Co2Ir [I4/mmm], at 10 GPa | PW91 | theoretical energy gap: 0.00 eV
mercury zinc sulfide HgZnS2 [R3m, No. 160] | DFT-PBEsol | lowest optical phonon frequency at Γ (imaginary shown as negative): 37.76 cm⁻¹
magnesium cobalt germanide MgCo6Ge6 [P6/mmm, No. 191], +3.6% [11-20] uniaxial strain, lateral dimensions fixed | PET-OMAD-S (machine-learned potential) | E_strain: 13.00 meV/atom | longitudinal stress in uniaxial tension (+) or compression (−): 8.802 GPa
hafnium niobium oxide HfNbO4 [P-4m2, No. 115], [001] axis strained uniaxially by -1% | PET-OMat-S (machine-learned potential) | E_strain: 0.783 meV/atom | longitudinal stress in uniaxial tension (+) or compression (−): -2.278 GPa
Cd5Hg2SeTe6 [Imm2] | PET-OMAD-S+D3(BJ) (machine-learned potential) | cell volume per atom: 32.2 Å3/atom
MgZnSe2 [P-4m2], +1% biaxial strain in the (100) plane | DFT-PBE | average electron effective mass: 0.14 mₑ
InGa2As3 [Imm2] | GFN1-xTB (tight binding) | cell volume per atom: 24.4 Å3/atom
platinum cobalt boride PtCoB2 [I-4m2, No. 119] | DFT-r2SCAN (remark: doubtful: it includes the strain energy of another functional's geometry) | heat of formation: -0.03 eV per atom
hcp Co [P63/mmc] | SCAN | electronic density of states near the Fermi level (within about 0.2 eV): 0.787 states/eV per atom | Fermi-surface average of v_F: 3.660 10⁵ m/s | spin polarisation in the vicinity of the Fermi level: -68.58 % | maximum local spin moment: 1.802 μ_B; vs experiment: ordered moment 1.71 μB (powder, for Co)
Ce2Pt2CdPb intermetallic [Cm, No. 8], ε_biax = +4.5% in the (001) plane | MACE-MPA-0 (machine-learned potential) | E_strain: 31.02 meV/atom | average in-plane stress (σ_xx + σ_yy)/2 (tensile > 0): 3.979 GPa
Ge2SeTe [R-3m, No. 166] | DFT-PBEsol | heat of formation: -0.16 eV per atom
GeSi5C6 [Cm, No. 8] | DFT-PBEsol | average distance from the Ge site to its 4 nearest neighbors: 1.951 angstrom
titanium aluminum carbide Ti2Al3C4 [P6_3/mmc, No. 194] | DFT-PBE | electronic density of states near the Fermi level (within about 0.4 eV): 0.164 states/eV per atom
Th2AsO2I [P4mm, No. 99] | MACE-MPA-0 (machine-learned potential) | Voigt–Reuss–Hill shear modulus: 49.40 GPa | aggregate Young's modulus Y (VRH): 127.2 GPa | C11: 165.6 GPa | C12: 52.08 GPa | C13: 67.91 GPa | C33: 197.3 GPa
iron cobalt nickel boride FeCoNi2B4 [Pm, No. 6] | SevenNet-l3i5 (machine-learned potential) | cell volume per atom: 8.0 Å3/atom
SnCd4S3Te2 [I4mm, No. 107] | SevenNet-l3i5 (machine-learned potential) (remark: doubtful: it relaxed to a cell whose proportions differ from the given one's by over 8%; without LO-TO splitting) | highest Γ-point phonon frequency: 260 cm⁻¹